As measured, TaN (Fm-3m) has a = 4.33 Å (powder). We ran OFR2 on delta-TaN (Fm-3m) and found that its unit-cell parameter a is 4.388 angstrom.
We ran r2SCAN+rVV10 on CrB-type ZrPd and found that its unit-cell parameter a is 3.348 angstrom, its cell parameter along the b axis is 10.379 angstrom and its unit-cell parameter c is 4.332 angstrom.
In experiments on TiS3 (P21/m), a = 4.948, b = 3.379, c = 8.748 Å (single crystal, single-crystal X-ray diffraction, on the paper's own axes). When titanium trisulfide (TiS3) (P21/m) is calculated with revPBE+D3, the unit-cell parameter a is 4.845 angstrom, the cell parameter along the b axis is 3.349 angstrom, the unit-cell parameter c is 8.493 angstrom and the ∠(a, c) is 97.47 degrees.
We ran PBE+D3 on beryllonite (sodium beryllium phosphate) (P21/c) and found that its unit-cell parameter a is 8.138 angstrom, its cell parameter along the b axis is 7.789 angstrom, its unit-cell parameter c is 16.376 angstrom and its ∠(a, c) is 119.74 degrees.